Calculated properties

DFT (PBEsol) gives a Sc2AlN3(100) slab (Cmc2_1, #36) (5.3-Å-thick slab) an ionization energy of 2.90 eV.

DFT (PBE) gives Va_Pd^{0} in PtPdSi2 (P2_1/m, #11) (supercell size: 32 atoms, reference: pure elements) (remark: doubtful: it includes the strain energy of another functional's geometry) a defect formation energy of 1.43 eV.

DFT (PBEsol) gives a EuZn2PAs(11-20) slab (P3m1, #156) (4.1-Å-thick slab) a mean distance to the nearest neighbour of 2.489 Å, a distance between the film's outermost nuclei of 2.508 Å and a shortest distance between two atoms of 2.342 Å.

PET-OMat-S (machine-learned potential) predicts that the (110) surface of Ti2CN (P4/mmm) (10.6 Å film) has a surface energy of 1.27 J/m2.

Measurements on Pd (Fm-3m) find a work function of 5.12 eV (given as minus the chemical potential of the bulk metal). DFT (PBEsol) predicts that the (001) surface of Pd (Fd-3m) (6.6 Å film) has a work function of 5.02 eV.

DFT (PBEsol) gives PbSi3Ge2Sn2 (Fmm2) a density of states within about 0.4 eV of the Fermi level of 0.098 states/eV per atom and an energy of mixing from Si2GeSn and Pb2GeSn in the Pmm2 structure of 41.74 meV/atom.

DFT (r2SCAN) gives Si_Ga in BaGa2H2 (P-3m1, #164) (1 out of 12) (remark: doubtful) a mean distance from the doped site to its nearest neighbour of 1.557 Å.

As measured, In0.5Ga0.5N (alloy, wurtzite, P63mc) has a band gap of 1.75 eV (film, 295 K, optical absorption). HSE06@PBE predicts that an ordered In0.5Ga0.5N(11-20) slab (R3m, #160) (5.1-Å-thick slab) has a calculated smallest direct gap of 1.512 eV.

PBE+D3(BJ) gives the (001) surface of Ga2PAs (C2/m) (20.0 Å film) a work function of 4.49 eV.

MACE-MPA-0 (machine-learned potential) gives a ZrTa3C4(010) slab (P2_1/m, #11) (6.4-Å-thick slab) a surface energy of 2.86 J/m2.

DFT (PBEsol) gives Ga3AlAs2PSb (Pm) (remark: doubtful) a mean electron mass of 0.15 m_e.

SevenNet-l3i5+D3(BJ) (machine-learned potential) predicts that ScInO3 (R3c, #161) has a bulk modulus of 167 GPa.

DFT (PBE) gives a niobium arsenide(110) slab (I4_1md, #109) (6.1-Å-thick slab) (remark: doubtful: it includes the strain energy of another functional's geometry) a surface energy of 1.83 J/m2.

DFT (PBE) predicts that a Sn3Te2(010) slab (P2_1/m, #11) (4.0-Å-thick slab) has an ionization energy of 4.63 eV.

DFT (PBE) gives the (001) surface of TiB (Pnma) (4.5 Å film) a density of states within about 0.2 eV of the Fermi level of 1.020 states/eV per atom.

DFT (PBEsol) gives a GeSiCSn(11-20) slab (R3m, #160) (3.8-Å-thick slab) an ionization energy of 4.91 eV.